DFT results

* FrRbMnF6 (F-43m), (110) surface, 6.3 Å film: HSE06 net spin moment 0.3 Bohr magnetons per atom
* Sc<sub>4</sub>RuPd<sub>3</sub> (P4/mmm, no. 123), (110) surface plane, 11.3 Å slab: HSE06 calculated E<sub>g</sub> 0.0 eV
* BeCd<sub>4</sub>Se<sub>5</sub> (I-4, no. 82): PET-OMAD-S+D3(BJ) (machine-learned potential) formation energy per atom -0.5 eV atom⁻¹
* Ta<sub>2</sub>NbMoSe<sub>8</sub> (P-6m2, no. 187): r2SCAN (remark: doubtful: it includes the strain energy of another functional's geometry) formation energy per atom -0.9 eV atom⁻¹
* AlCoNiCu (Pmmm): HSE06 N(E) within ~0.4 eV of E<sub>F</sub> 0.331 states/eV per atom, spin polarisation in the vicinity of the Fermi level -6.14 %, largest local spin magnetic moment μ<sub>spin</sub> 1.888 Bohr magnetons
* VFe<sub>2</sub>Pt<sub>2</sub> (C2/m, no. 12), (110) surface plane, 9.5 Å slab: PBEsol (remark: doubtful) work function φ 4.9 eV
* IrNi<sub>3</sub>CuAl<sub>5</sub> (P4mm, no. 99), (110) surface plane, 6.2 Å slab: LDA (remark: doubtful: it includes the strain energy of another functional's geometry) surface energy σ 2.1 J m-2
* CrPdAs (Pnma, no. 62), (001) surface plane, 11.3 Å slab: HSE06 (remark: doubtful: the result may have an error that comes from the set-up or the analysis) largest local spin magnetic moment μ<sub>spin</sub> 3.632 Bohr magnetons
* Hf<sub>4</sub>CN<sub>2</sub> (I-4m2, no. 119): rev-vdW-DF2 N(E) within ~0.4 eV of E<sub>F</sub> 0.486 states/eV per atom
* Ba2SrGa (P4/mmm), (110) surface, 8.7 Å film: r2SCAN N(E) within ~0.2 eV of E<sub>F</sub> 0.905 states/eV per atom
* Zr4Au4AlGa3 (P-43m): MACE-MPA-0 (machine-learned potential) speed of sound (longitudinal, polycrystalline) 4.153 km s⁻¹, transverse sound velocity v<sub>t</sub> of the polycrystalline aggregate 2.006 km s⁻¹, θ<sub>D</sub> from elastic constants 243.2 K
* Sc<sub>4</sub>InSnC<sub>2</sub> (P-6m2, no. 187), scandium-site niobium (Nb<sub>Sc</sub>) (site 1 of 2), site fraction 1/16: mBEEF (remark: doubtful: it includes the strain energy of another functional's geometry) substitutional energy 0.3 eV
* ordered HgSe<sub>0.5</sub>Te<sub>0.5</sub> (P3m1, no. 156), tellurium-site bromine (Br<sub>Te</sub>) (site 1 of 3), site fraction 1/9: r2SCAN a 4.538 Å, lattice constant c 22.11 Å, mean dopant-site bond length (CN = 4) 3.076 Å, volume change per atom 0.806 %
* Hf<sub>2</sub>Nb<sub>2</sub>WC<sub>5</sub> (R3m, no. 160), carbon-site phosphorus (P<sub>C</sub>) (next to 6 Hf), site fraction 1/20: PBEsol N(E) within ~0.4 eV of E<sub>F</sub> 0.282 states/eV per atom
* CdSe, (10-10)-cut slab, thickness ≈ 11 Å, Te substituted for the outermost Se: PBEsol VBM depth below vacuum 5.1 eV
* Hf<sub>3</sub>Rh<sub>2</sub>NiInAl<sub>2</sub> (Cm, no. 8), neutral rhodium-site vacancy (V<sub>Rh</sub>), 27 atoms/cell: r2SCAN average outward movement of the atoms coordinating the defect site -0.023 Å, maximum host-atom displacement 0.100 Å
* Li<sub>2</sub>YO<sub>6</sub>I (R-3, no. 148): HISS electron effective mass 0.91 mₑ
* TiP4 (Cmmm): optB88-vdW N(E) within ~0.4 eV of E<sub>F</sub> 0.433 states/eV per atom
* Pt3Cu4 (R3m), (11-20) surface, 5.3 Å film: HSE06 N(E) within ~0.2 eV of E<sub>F</sub> 0.405 states/eV per atom
* MgBeSe<sub>2</sub> (Cm, no. 8): PET-MAD-S 1.6+D3(BJ) (machine-learned potential) lowest optical-branch frequency at the BZ center (negative for an imaginary mode) 63.86 1/cm
* orthorhombic AgAlO<sub>2</sub>, oxygen-site phosphorus (P<sub>O</sub>) (3-fold site), site fraction 1/16: BLYP (remark: doubtful) calculated largest eigenvalue gap in the neighborhood of the Fermi level 0.344 eV; vs experiment: AgAlO2 (Pna21): optical gap = 2.8 eV (give or take 0.1, at an unstated temperature, by diffuse reflectance, on a powder)
* CaIn<sub>5</sub>O<sub>8</sub> (F-43m, no. 216), indium-site tin (Sn<sub>In</sub>) (4-fold site), site fraction 1/20: TM N(E) within ~0.4 eV of E<sub>F</sub> 0.077 states/eV per atom
* Ti<sub>4</sub>Mo (I4/m, no. 87), (100) surface plane, 7.2 Å slab: HSE06 work function φ 3.7 eV
* FrNa<sub>2</sub>P (Pmmn, no. 59), neutral phosphorus-site vacancy (V<sub>P</sub>), 32 atoms/cell: r2SCAN average outward movement of the atoms coordinating the defect site 0.102 Å, maximum host-atom displacement 0.169 Å
* La<sub>2</sub>Ta<sub>2</sub>O<sub>5</sub>Se<sub>2</sub> (I4/mmm, no. 139), neutral tantalum-site vacancy (V<sub>Ta</sub>), relative to the pure elements, supercell of 33 atoms: PET-MAD-S 1.6 (machine-learned potential) defect formation enthalpy ΔH<sub>f</sub> 0.2 eV
* Pt<sub>2</sub>Te (P6<sub>3</sub>/mmc, no. 194), (0001) surface plane, 13.0 Å slab: r2SCAN mean nearest-neighbour distance 2.651 Å, geometric slab thickness excluding atomic radii 11.59 Å, minimum nearest-neighbour distance 2.602 Å
* Ag<sub>2</sub>PdF<sub>4</sub> (P2<sub>1</sub>/c, no. 14), (010) surface plane, 4.4 Å slab: PBEsol mean nearest-neighbour distance 2.031 Å, geometric slab thickness excluding atomic radii 2.798 Å, minimum nearest-neighbour distance 1.949 Å
* BaVS<sub>3</sub> (Cmc2<sub>1</sub>, no. 36), (110) surface plane, 11.5 Å slab: PBEsol mean nearest-neighbour distance 2.434 Å, geometric slab thickness excluding atomic radii 9.595 Å, minimum nearest-neighbour distance 2.198 Å
* YbPtGe (Pnma), (001) surface, 3.7 Å film: PBEsol work function φ 2.9 eV
* PdNi2Ge2Si (P4mm), neutral Pd vacancy, 24-atom cell, from the pure elements: SCAN (remark: doubtful: it includes the strain energy of another functional's geometry) defect formation enthalpy ΔH<sub>f</sub> 1.5 eV
* Fe<sub>2</sub>NiAl<sub>3</sub> (P4/mmm, no. 123), aluminum-site tin (Sn<sub>Al</sub>) (next to 6 Al, 4 Fe and 4 Ni), site fraction 1/12: PBEsol a 2.887 Å, lattice constant c 8.500 Å, mean dopant-site bond length (CN = 14) 2.690 Å, volume change per atom 2.405 %
* LiRuPb<sub>2</sub>O<sub>6</sub> (P2<sub>1</sub>/c, no. 14), oxygen-site nitrogen (N<sub>O</sub>) (site 3 of 3), site fraction 1/24: HISS net spin magnetisation per cell 6.147 Bohr magnetons, largest local spin magnetic moment μ<sub>spin</sub> 1.723 Bohr magnetons